r2SCAN gives cubic Rb2InFeF6 [Fm-3m] a net spin moment of 0.0 μB per atom. PBEsol predicts that hexagonal VMnFe4 [P-6m2] (+3% biaxial strain in the (0001) plane, other dimensions held) (remark: doubtful) has a net spin moment of 1.2 μB per atom. PBE gives cubic CoAuCuIn [F-43m] (-3.6% biaxial strain in the (110) plane) a net spin moment of 0.1 μB per atom. LAK gives Mn4SSeTe2 [R3m] a net spin moment of 2.5 μB per atom. PBEsol predicts that tetragonal Ba2ZrRuO6 [P4/mmm] (remark: not the ground state; doubtful) has a net spin moment of 0.1 μB per atom. r2SCAN gives a sheet of Mn2AsPS6 (+3% biaxial strain in its plane) a net spin moment of 0.8 μB per atom. LDA predicts that Bh CoPt (at 2 GPa) has a net spin moment of 1.1 μB per atom. As measured, CoPt (P4/mmm) at ambient pressure has a net moment of 1.2 μB/atom. PBE predicts that VPtTe4 [P2/m] has a net spin moment of 0.3 μB per atom. PBEsol predicts that Co2PtNi2 [R3m] has a net spin moment of 1.0 μB per atom. PBEsol predicts that rhombohedral CoCO3 [R-3c] (+1.5% uniaxial strain along [0001]) has a net spin moment of 0.0 μB per atom. LDA predicts that orthorhombic VNbSe4 [Cmmm] (+1% biaxial strain in the (001) plane) has a net spin moment of 0.0 μB per atom. PBEsol gives orthorhombic Fe2Pt3Ni3 [Pmm2] (+2.4% biaxial strain in the (001) plane, other dimensions held) a net spin moment of 1.2 μB per atom.